Computed values

formula, symmetry, method, average volume per atom [Å³ per atom], measured
Ca2NdMg4Ge4, Immm, DFT-PBEsol, 21.9, -
Ti2CuSb3, P-4m2, DFT (r2SCAN), 19.8, volume 22.18 Å³/atom (diffraction)
UCoSb2, I4/mmm, DFT (r2SCAN), 22.3, -
pyrochlore Ce2La2O7, -, DFT (r2SCAN), 15.9, -
Y5AgSn2, Cmcm, DFT (r2SCAN), 28.3, -
AlCa2F7, No. 12, r2SCAN+rVV10, 12.7, AlCa2F7 (Pnma): volume 12.84 Å³/atom (diffraction)
LaIrSn3, P4/nmm, DFT (r2SCAN), 25.6, -
anti-Ruddlesden–Popper As2Ca4O, -, DFT (r2SCAN), 22.6, -
F2O2W, No. 42, HSE06+D3, 12.8, -
As3SeTh2, No. 129, DFT (r2SCAN), 24.4, -
IrSbTh, No. 216, r2SCAN+D4, 25.2, -
AgHf2, No. 139, r2SCAN+rVV10, 20.2, -
MgNi2Sb, Fm-3m, r2SCAN+rVV10, 14.1, volume 13.84 Å³/atom (diffraction)
Ba3Cl2Dy2O5, No. 139, DFT (r2SCAN), 20.3, -
Li2O4PbZn, No. 119, r2SCAN+rVV10, 10.3, -
GeIrK, No. 63, DFT (r2SCAN), 29.9, -